DFT results

CsTlI3 (Pm-3m) / LDA / volume: 43.4 Å³/atom
Ga3Al (P4/mmm, tetragonal) / LDA (remark: without LO-TO splitting) / highest zone-center phonon: 229 cm-1
Al4PN3 (P-43m, cubic) / PET-MAD-S 1.6 (machine-learned potential) / Vickers hardness (empirical estimate): 15.27 GPa / longitudinal speed of sound in a polycrystal: 10.10 km/s / transverse speed of sound in a polycrystal: 5.826 km/s / elastic Debye temperature: 827.5 K
GeSi2 (P-3m1, trigonal) / PBEsol / lattice constant a: 3.895 Å / lattice constant c: 9.522 Å / density: 3.419 g/cm³ / mean distance to the nearest neighbour: 2.363 Å / shortest distance from Si to its first shell of neighbours: 2.350 Å / longest distance from Si to its first shell of neighbours: 2.388 Å
Bi2Sb4Te9, sheet / PBEsol / lattice constant a: 4.269 Å / lattice constant b: 22.23 Å / mean distance to the nearest neighbour: 3.011 Å / height between the outermost atoms: 7.462 Å
MgLu2C2 (P-3m1, trigonal) / PET-OMAD-S (machine-learned potential) / bulk modulus: 118 GPa
PdCoSn2Sb4 (C2/m, monoclinic) / PBE / magnetic moment: 0.00 μB/atom
WS2, sheet / PBEsol / electron affinity: 3.76 eV
argutite (germanium dioxide) / PET-OMat-S (machine-learned potential) / volume: 9.8 Å³/atom [observed: volume = 9.21 Å³/atom (diffraction)]
Mg2CdCaSe4 (Cm), +1% biaxial strain in the (001) plane / GLLB-SC / electron effective mass: 0.24 m_e
zirconium silicate (Cmmm, orthorhombic), at 3 GPa / LDA / calculated smallest direct gap: 1.353 eV
In2Sb2SeTe5, 2D form, on the lattice of Bi2Sb2SeTe5 / PBEsol / mean distance to the nearest neighbour: 2.903 Å / height between the outermost atoms: 7.080 Å / mean distance from the In site to its 6 nearest neighbours: 2.971 Å